BaFe2(P2O7)2 (C2/c): calculated and measured properties

Volume
- calculated, r2SCAN+U: 12.55 Å³/atom
- lab: 12.44 Å³/atom (298 K, diffraction)